## Zr3NbC4 (R-3m), Hf substituting for Zr (site 2 of 2), 1 in 12
DFT (PBEsol) results
unit-cell edge length a: 3.256 Å
unit cell dimension c: 31.96 Å
average bond length at the dopant site (6 nearest neighbors): 2.307 Å
volumetric strain based on volume per atom: -0.265 %

## α-SnS
rev-vdW-DF2 results
average volume per atom: 24.6 Å³ per atom
observed: volume 24.31 Å³/atom (diffraction)